DFT results

Within optPBE-vdW, a neutral Al vacancy in Ta2CoAl3 [P63/mmc] (36-atom cell, from the pure elements) (remark: doubtful: it includes the strain energy of another functional's geometry) is found to have an energy of formation of 2.57 eV. The (010) facet of RuRh2Co2Al5 [Cm] (8.2 Å slab) was studied in DFT (PBEsol), where its calculated band gap Eg equals 0.00 eV. Within DFT (PBEsol), IrAg2CuAl4 [P3m1] is found to have a cell volume per atom of 15.5 Å³ per atom. The (001) facet of LaFeF6 [Fm-3m] (8.5 Å slab) was studied in HSE12, where its electron affinity χ equals 4.57 eV. Within PBEsol+DMFT, a vanadium dopant on a molybdenum site in MoCoGa [F-43m] (1 of 8 replaced) is found to have a maximum long-time d-shell magnetic moment in the paramagnetic phase of 0.092 μB and a largest instantaneous d-shell magnetic moment of 1.901 μB. The (110) facet of TaRuFeAl [F-43m] (17.0 Å slab) was studied in DFT (PBEsol), where its calculated band gap Eg equals 0.00 eV. Rb3Li2I5 [Immm] was studied in DFT (PBEsol), where its reciprocal of the direction-averaged inverse hole effective mass equals 0.823 m_0, its VRH shear modulus G equals 7.43 GPa, its E_Hill equals 19.03 GPa, its ν_VRH equals 0.280 and its vL (polycrystal) equals 2.442 km s⁻¹. The (100) facet of La2SnO5 [Pbam] (9.8 Å slab) was studied in HISS, where its calculated direct band gap equals 4.490 eV. A tin dopant on a bismuth site (6-fold site) in MnBi2Te4 [P-1] (1 of 8 replaced) was studied in HSE06 hybrid DFT (remark: not the ground state; doubtful: the moment doesn't fit the electron count, so bands are partly filled on this k-mesh), where its calculated largest eigenvalue gap in the neighborhood of the Fermi level equals 0.604 eV, its calculated HOMO-LUMO gap equals 0.000 eV, its net magnetic moment of the simulation cell (spin only) equals 19.5 μB and its highest spin magnetic moment among all atomic sites equals 4.403 μB. Measurements on undoped MnBi2Te4 (R-3m) find a band gap of 0.17 eV (single crystal, 30 K, infrared interband onset). Within DFT-LDA, a neutral zirconium-on-silicon antisite (14-fold site) in ZrTiGeSi3 [C222_1] (supercell size: 36 atoms) is found to have a near-Fermi-level density of states (DOS, window half-width ≈ 0.4 eV) of 0.428 states/eV per atom. Within HSE06 hybrid DFT, the neutral chromium vacancy (14-fold site) in Cr8Ru [I4/mmm] (27-site supercell, μ_Ru at the Ru-rich limit) (remark: doubtful: it includes the strain energy of another functional's geometry) is found to have an energy of formation of 2.72 eV. An oxygen dopant on a nitrogen site in ScHfN2 [P6_3/mmc] (1 of 16 replaced) was studied in r2SCAN meta-GGA, where its substitution energy E_sub equals -1.69 eV.